Simulation summary

Within PBEsol, beta-TaNO (P21/c) (-0.8% biaxial strain in the (010) plane) is found to have a computed lowest direct bandgap of 1.992 eV. Experiment gives unstrained TaNO (P21/c) a smallest direct gap of 2.67 eV (powder, optical).